Calculated properties

rhombohedral ScTi₂VO₆ (scandium titanium vanadium oxide) in R3, No. 146 by r2SCAN meta-GGA => unit-cell edge length a 5.150 Å, c 13.93 Å
orthorhombic Cd₂HgS₂Te (100) in Imm2, No. 44, 12.9 Å film by DFT-LDA => ionisation energy 5.64 eV
monoclinic Sr-Au-Sn compound SrAu₂Sn₂ (100) in P2₁/m, No. 11, 9.5 Å film by r²SCAN+SOC (remark: doubtful: it includes the strain energy of another functional's geometry) => surface energy 0.67 J m-2
monoclinic Sr₂ZnTeO₆ in C2/m, No. 12, F_O center (5-fold site), 1 in 24 by SevenNet-0+D3(BJ) (machine-learned potential) => substitutional energy -0.78 eV
orthorhombic WTiO₄ (tungsten titanium oxide) in Pmc2₁, No. 26, N_O center (next to 2 W), 1 in 16 by HSE06 hybrid DFT => substitutional energy 0.95 eV
InGa3Se4 in Pmm2, neutral Se vacancy (site 1 of 4), 32-atom cell, from the pure elements by HSE06+D3(BJ) (remark: doubtful: it includes the strain energy of another functional's geometry) => energy of formation 3.67 eV
baddeleyite-type TaNO by GW (G0W0 from r²SCAN) => calculated largest gap near EF 2.821 eV, calculated HOMO-LUMO gap 2.821 eV [lab value: band gap = 2.4 eV (powder, diffuse reflectance)]
Ca-Y-Ga compound Ca₂YGa₆, slab model of the (101̄0) surface, about 13 Å thick ({11-20} on the underlying hexagonal axes) by DFT (PBEsol) => unit-cell edge length a 3.802 Å, cell parameter along the b axis 7.530 Å, mean nearest-neighbour distance 2.732 Å, vertical height h between the lowest and highest atoms 11.21 Å